First-principles data

Crystal & Space group & Case & Functional & Remark & Result & lab value \\
\hline
rock-salt BaTe & Fm-3m & +0.75% uniaxial strain along [110] & MACE-MPA-0 (machine-learned potential) & - & energy relative to the unstrained structure 0.309 meV per atom; uniaxial stress (tension positive) 0.298 GPa & - \\
β-AgI & #186 & - & PBEsol+D3 & without LO-TO splitting & highest optical phonon frequency at Γ 140 1/cm & AgI (P63mc): highest zone-centre phonon = 112 cm⁻¹ (nanostructure, Raman scattering) \\
zinc-blende MgSe & #216 & - & LDA & - & computed Eg 2.41 eV & band gap = 4.0 eV (zincblende) \\
LaRu₂Si₂ & #139 & - & r2SCAN & - & DOS within ~0.2 eV of EF 0.390 states/eV per atom; free-carrier plasma energy averaged over all directions 4.166 eV; intraband plasma frequency ωp (E ∥ ab) 3.361 eV; ħω_p,c 5.429 eV; ⟨ρλ⟩ (orientational average) 17.11 10⁻¹⁶ Ω m²; basal-plane ρλ 25.55 10⁻¹⁶ Ω m² & - \\
CaCd₂As₂ & #164 & - & r2SCAN & - & reciprocal of the direction-averaged inverse hole effective mass 0.139 m_e & - \\
AgTaW₂ & #35 & - & PBEsol & without LO-TO splitting & highest optical phonon frequency at Γ 202 1/cm & - \\
ordered LiI₀.₇₅Cl₀.₂₅ & #221 & - & PBE & doubtful & me* 0.40 m_e & - \\
hexagonal La2O2S & P-3m1 & at 6 GPa & PET-OMat-S+D3(BJ) (machine-learned potential) & - & orientation-averaged phonon thermal conductivity at 300 K 17.54 W/m·K; lattice thermal conductivity perpendicular to the c axis at 300 K 18.89 W/m·K; c-axis lattice thermal conductivity at 300 K 14.83 W/m·K; direction-averaged lattice contribution to the thermal conductivity at 300 K with every element isotopically pure 17.56 W/m·K & La2O2S (hexagonal, P-3m1) at ambient pressure: thermal conductivity = 5 W/(m K) (single crystal) \\
ε-CoSi & - & - & PBEsol & - & crystal density 6.849 g/cm3; avg. NN distance rNN 2.297 Å; lattice constant a 4.386 Å; ⟨d⟩ from the Co site to its 4 NNs 2.310 Å & density = 6.65 g/cm³ (cubic), a = 4.447 Å (FeSi type (B20), X-ray diffraction) \\
TaHf₂C₃ & #164 & - & r2SCAN & without LO-TO splitting & highest optical phonon frequency at Γ 662 1/cm & - \\
PtRhCu₂ & #119 & - & PBEsol & - & isotropic aggregate VP 4.828 km s⁻¹; polycrystalline transverse sound velocity 2.266 km s⁻¹; ΘD (elastic) 323.2 K & - \\
rutile GeO2 & P42/mnm & - & PBEsol & - & G_Hill 133.4 GPa; Young's modulus (Voigt–Reuss–Hill average) 335.4 GPa; elastic constant C11 296.0 GPa; elastic constant C12 172.1 GPa; elastic constant C13 166.8 GPa & shear modulus = 150 GPa (tetragonal), Young's modulus = 378 GPa (tetragonal, isotropic average), C11 = 337.2 GPa (single crystal, ultrasonics), C12 = 188.2 GPa (single crystal, ultrasonics), C13 = 187.4 GPa (rutile structure, 298 K) \\